First-principles data

Q: What does DFT-r2SCAN give for a neutral Te vacancy (VTe) (next to 2 Cd and 2 Hg) in Cd3HgTe4 in Pmm2 (32-atom supercell)?
A: The theoretical widest gap in the density of states around E_F is 1.032 eV and the theoretical energy gap between occupied and unoccupied states is 1.032 eV.
Experiment gives Cd0.75Hg0.25Te (alloy, F-43m) an optical gap of 1.03 eV (film, electrodeposited, annealed at 300 C, optical absorption).

Task: estimate the DFT-HSE06 result for a Co substitutional on Ge (CoGe) in Zr3GeO8 in I-42m (1/4 substitution).
Answer: theoretical widest gap in the density of states around E_F 2.405 eV, theoretical energy gap between occupied and unoccupied states 2.405 eV, total spin magnetic moment of the cell 5 μB and maximum atom-resolved spin moment 3.286 μB

Q: What does DFT-r2SCAN give for a neutral F interstitial defect (F_i) in Mg3CdZn2Se6 in Cm (36-atom supercell)?
A: The theoretical widest gap in the density of states around E_F is 2.123 eV and the theoretical energy gap between occupied and unoccupied states is 0.000 eV.

Q: What does DFT-HSE06 give for the neutral O self-interstitial (O_i) in LiScPb2O6 in R3 (40-atom supercell)?
A: The theoretical widest gap in the density of states around E_F is 1.812 eV and the theoretical energy gap between occupied and unoccupied states is 1.812 eV.

Task: estimate the DFT-HSE06 result for Ag substituting for Zn (site 2 of 2) in MgZn3Te4 in Amm2 (1 in 12).
Answer: theoretical widest gap in the density of states around E_F 2.011 eV and theoretical energy gap between occupied and unoccupied states 0.000 eV
As measured, undoped MgZn3Te4 (alloy, F-43m) has a band gap of 2.4 eV (UV-vis-NIR transmittance).

Q: What does SOGGA give for Ca5ZnO6 in C2/m?
A: The theoretical widest gap in the density of states around E_F is 3.365 eV and the theoretical energy gap between occupied and unoccupied states is 3.365 eV.

Q: What does B1WC give for CaHe2ZrF6 in Fm-3m?
A: The theoretical widest gap in the density of states around E_F is 8.886 eV and the theoretical energy gap between occupied and unoccupied states is 8.886 eV.

Q: What does vdW-DF-C09 give for an As substitutional on Se (AsSe) (next to 2 Al) in LaAlSe3 in C2/m (1/18 substitution)?
A: The theoretical widest gap in the density of states around E_F is 0.739 eV and the theoretical energy gap between occupied and unoccupied states is 0.044 eV.

Q: What does DFT-r2SCAN give for a Te substitutional on P (TeP) in Cs2PSe5 in P-1 (1/4 substitution)?
A: The theoretical widest gap in the density of states around E_F is 1.051 eV and the theoretical energy gap between occupied and unoccupied states is 0.417 eV.

Task: estimate the DFT-r2SCAN result for Al15SiP12As4 in Imm2.
Answer: theoretical widest gap in the density of states around E_F 1.609 eV and theoretical energy gap between occupied and unoccupied states 0.000 eV

Q: What does DFT-r2SCAN give for a neutral Se vacancy (VSe) in Li2SrSe2 in P-3m1 (30-atom supercell)?
A: The theoretical widest gap in the density of states around E_F is 1.973 eV and the theoretical energy gap between occupied and unoccupied states is 1.159 eV.

Task: estimate the GW (G0W0 from r²SCAN) result for a Mn substitutional on Ag (MnAg) in K2AgAs in Cmcm (doped with 12.5% manganese).
Answer: theoretical widest gap in the density of states around E_F 0.853 eV and theoretical energy gap between occupied and unoccupied states 0.369 eV

Q: What does DFT-PBEsol give for a F substitutional on Cl (FCl) (2-fold site) in H8CdCuO4Cl4 in P-1 (1/12 substitution)?
A: The theoretical widest gap in the density of states around E_F is 2.107 eV and the theoretical energy gap between occupied and unoccupied states is 0.764 eV.

Task: estimate the DFT-HSE06 result for a Ge substitutional on In (GeIn) (site 3 of 4) in In4TeS3 in Pm (doped with 25% germanium).
Answer: theoretical widest gap in the density of states around E_F 0.279 eV and theoretical energy gap between occupied and unoccupied states 0.000 eV

Task: estimate the DD-RSH-CAM result for K4Cu2SbBi in Amm2.
Answer: theoretical widest gap in the density of states around E_F 1.696 eV and theoretical energy gap between occupied and unoccupied states 1.696 eV

Q: What does DD-r²SCANH give for Hf substituting for Y in Y2LuAlO6 in R-3 (1 in 8)?
A: The theoretical widest gap in the density of states around E_F is 3.958 eV, the theoretical energy gap between occupied and unoccupied states is 2.921 eV, the total spin magnetic moment of the cell is 1 μB and the maximum atom-resolved spin moment is 0.151 μB.

Q: What does GW (G0W0 from r²SCAN) give for demicheleite-(Cl) (bismuth sulfochloride)?
A: The theoretical widest gap in the density of states around E_F is 2.715 eV and the theoretical energy gap between occupied and unoccupied states is 2.715 eV.
When it is measured, the band gap is 1.9 eV (powder).

Task: estimate the HSE12s result for a Cl substitutional on Br (ClBr) in KHBr2 in I4/mcm (1/16 substitution).
Answer: theoretical widest gap in the density of states around E_F 5.552 eV and theoretical energy gap between occupied and unoccupied states 5.552 eV

Task: estimate the DFT-HSE06 result for a neutral Kr interstitial defect (Kr_i) in BeZnTe2 in Pmc2_1 (32-atom supercell).
Answer: theoretical widest gap in the density of states around E_F 2.201 eV and theoretical energy gap between occupied and unoccupied states 2.201 eV

Task: estimate the DFT-HSE06 result for As substituting for S (site 2 of 3) in Bi3PS3 in P21/m (1 in 12).
Answer: theoretical widest gap in the density of states around E_F 0.890 eV and theoretical energy gap between occupied and unoccupied states 0.000 eV

Q: What does GW (G0W0 from r²SCAN) give for K3Ta2NbO9 in Cmmm?
A: The theoretical widest gap in the density of states around E_F is 3.136 eV and the theoretical energy gap between occupied and unoccupied states is 3.136 eV.

Task: estimate the DFT-HSE06 result for the neutral K self-interstitial (K_i) in KRuTeO6 in P312 (27-atom supercell) (remark: not the ground state).
Answer: theoretical widest gap in the density of states around E_F 1.218 eV, theoretical energy gap between occupied and unoccupied states 0.113 eV, total spin magnetic moment of the cell 8 μB and maximum atom-resolved spin moment 1.800 μB

Task: estimate the DFT-HSE06 result for Tc substituting for Ru in FeSi-type RuSi in P213 (1 in 16).
Answer: theoretical widest gap in the density of states around E_F 0.645 eV and theoretical energy gap between occupied and unoccupied states 0.000 eV
When undoped RuSi (P213) is measured, the band gap is 0.26 eV (electrical transport).

Task: estimate the WC result for a neutral In vacancy (VIn) (site 1 of 3) in Y2Sc2In3N7 in R3m (42-atom supercell) (remark: doubtful: the moment doesn't fit the electron count, so bands are partly filled on this k-mesh).
Answer: theoretical widest gap in the density of states around E_F 1.250 eV and theoretical energy gap between occupied and unoccupied states 0.000 eV